Crystal, Symmetry, System, Method, Remark, Atomic volume [Å3/atom], experimental value
rhombohedral SnPdTe2, No. 166, -, SG4, -, 24.5, -
tetragonal InSc2La, No. 123, -, r²SCAN, -, 26.4, -
tetragonal Al4Sc5Y, No. 123, -, HSE06, -, 21.2, -
rutile HfO2, P42/mnm, -2% biaxial strain in the (001) plane, r²SCAN, -, 12.1, unstrained HfO2 (P21/c): volume = 11.53 Å³/atom (diffraction)
monoclinic ScHOSe, No. 11, -, r²SCAN, -, 14.3, -
tetragonal Cu5Co, No. 123, +1.5% uniaxial strain parallel to [001], r²SCAN, -, 11.4, -
orthorhombic GaZn4Ge, No. 47, -, r²SCAN, -, 15.8, -
Zr3Ti3Ge2As, P-62m, +2% biaxial strain in the (0001) plane, r2SCAN+D3(BJ), -, 18.0, -
alpha-magnesium sesquicarbide, -, -2.4% (001) biaxial strain, PET-OMat-S (machine-learned potential), -, 12.6, -
monoclinic TaGeSi, No. 15, -, r²SCAN, -, 15.4, -
MgPd2Zn, P4/mmm, -, r²SCAN, -, 14.8, -
monoclinic chlorine (Cl), No. 14, -, HSE06+D3, doubtful: it relaxed to a cell whose proportions differ from the given one's by over 8%, 32.7, "Cl (Cmce): volume = 27.53 Å³/atom (22 K, diffraction)"
LaAu4ZnIn, I-4m2, -, GAM, -, 21.7, -
tetragonal CoMoNb2, No. 123, +2.4% uniaxial strain parallel to [001], HSE06, -, 15.9, -
monoclinic Ti2HfScN4, No. 10, -, MS0, -, 10.5, -
orthorhombic Ag4TiMg, No. 65, -, r²SCAN, -, 17.1, -